- CoAl₂ (P3̄m1), under 2 GPa pressure: DFT (PBE) theoretical VBM–CBM gap 0.00 eV
- SrTiNi₂Sb₂ (R3m): DFT (PBE) electronic DOS in a window of about ±0.2 eV centered on the Fermi energy 0.273 states/eV per atom
- LiSr₂CBr (P4/mmm): DFT (PBEsol) electronic DOS in a window of about ±0.2 eV centered on the Fermi energy 0.230 states/eV per atom
- BiScO₃ (R3c): DFT (PBE) cell volume per atom 14.1 A^3/atom; vs expt.: BiScO3 (C2): volume = 13.73 Å³/atom (diffraction)
- Cs3Bi (Fm-3m), at 2 GPa: DFT (PBEsol) theoretical direct gap Eg,dir 1.004 eV
- Fe4Co3Ni (Im-3m), -1% uniaxial strain along [111]: DFT (PBE) magnetic moment per atom 2.10 μB/atom
- AuIn3 (P4/mmm): DFT (r2SCAN) cell volume per atom 23.6 A^3/atom
- Cr₂AlB₂ (Cmmm), biaxially strained by +1% in the (100) plane: DFT (r2SCAN) theoretical VBM–CBM gap 0.00 eV